Calculated properties

EAM (force field) run on Ag3Pt5 (R-3m) finished: bulk modulus = 233 GPa
TM run on Cu4Sb2Sr (R-3m) (remark: doubtful: the cell isn't fully relaxed) finished: volume = 19 Å³/atom
SevenNet-l3i5 (machine-learned potential) run on Ge2Se5Sn4Te (P3m1), biaxial ε∥ = -1%, (11-20) plane finished: lowest optical phonon at the zone centre (negative if imaginary) = 24.14 cm⁻¹
WC run on ordered Ge0.5Sn0.5 (Pmma) finished: density of states within about 0.2 eV of the Fermi level = 0.094 states/eV per atom
r2SCAN run on Br4Cs3Fr (Cmmm), biaxial ε∥ = -0.75%, (010) plane finished: lattice constant a = 10.32 Å, lattice constant b = 14.74 Å, lattice constant c = 5.163 Å, density = 3.978 g/cm³, mean distance to the nearest neighbour = 3.643 Å, shortest distance from Fr to its first shell of neighbours = 3.682 Å
PET-OMAD-S (machine-learned potential) run on Pd5Al3 (Cmmm) (remark: without LO-TO splitting) finished: top optical phonon = 356 cm-1
r2SCAN+D3(BJ) run on NS2O (P-1), at 2 GPa finished: calculated smallest direct gap = 2.389 eV
PBEsol run on CoGe3Pt2Ti3 (R32) finished: longitudinal speed of sound in a polycrystal = 5.336 km/s, transverse speed of sound in a polycrystal = 2.808 km/s, elastic Debye temperature = 384.0 K
MACE-MPA-0 (machine-learned potential) run on cesium silver bismuth bromide (Fm-3m), at p = 2 GPa finished: volume = 35 Å³/atom
SG4 run on CsHNaP (P3m1), at p = 3 GPa (remark: without LO-TO splitting) finished: top optical phonon = 2159 cm-1
r2SCAN+SOC run on BaCaAg2As2 (P-3m1), +2% biaxial strain in the (11-20) plane, other dimensions held finished: energy relative to the unstrained cell = 7.417 meV/atom, mean in-plane stress, positive in tension = 2.276 GPa
LDA run on KNaPRb (F-43m) finished: Poisson's ratio (Hill average) = 0.333, longitudinal speed of sound in a polycrystal = 3.655 km/s, transverse speed of sound in a polycrystal = 1.829 km/s, elastic Debye temperature = 206.0 K
PBEsol run on AgBa2LiP2 (P-6m2) finished: elastic constant C13 = 29.40 GPa, elastic constant C33 = 74.48 GPa, elastic constant C44 = 32.82 GPa, Poisson's ratio (Hill average) = 0.227, longitudinal speed of sound in a polycrystal = 4.378 km/s, transverse speed of sound in a polycrystal = 2.603 km/s
PET-OMat-S (machine-learned potential) run on hcp nickel finished: volume = 11 Å³/atom; vs measured: Ni (Fm-3m): volume 10.94 Å³/atom (293 K, diffraction)
PBEsol run on CN2TiW2 (P3m1) finished: density of states within about 0.2 eV of the Fermi level = 0.371 states/eV per atom
GFN1-xTB (tight binding) run on Al4As2NP (Pm) finished: bulk modulus = 70 GPa
HSE06+D3 run on Ca2In2S5 (P-3m1), biaxial ε∥ = +0.8%, (0001) plane finished: strain normal to the (0001) plane = -0.634 %
rev-vdW-DF2 run on CuNSr2Zn (P4/mmm) finished: density of states within about 0.2 eV of the Fermi level = 0.714 states/eV per atom
r2SCAN run on Pb2Sn2Se2STe (Cm) finished: volume = 29 Å³/atom
Stillinger-Weber (force field) run on ordered Hg0.8Zn0.2Se0.4Te0.6 (Imm2) finished: volume = 30 Å³/atom
DD-r2SCANH run on Ca2Ga2S5 (P-3m1) finished: calculated band gap = 2.4 eV
HISS run on CoInSi (P21/m), biaxial ε∥ = +3%, (010) plane finished: volume = 15 Å³/atom
PET-MAD-S 1.6 (machine-learned potential) run on Cl6CsNa2Rh (R-3), at p = 4 GPa finished: volume = 25 Å³/atom
PBEsol run on ordered CsYS1.5Te0.5 (P3m1), biaxially strained by -4.5% in the (0001) plane, cell otherwise fixed finished: energy relative to the unstrained cell = 40.01 meV/atom, mean in-plane stress, positive in tension = -5.196 GPa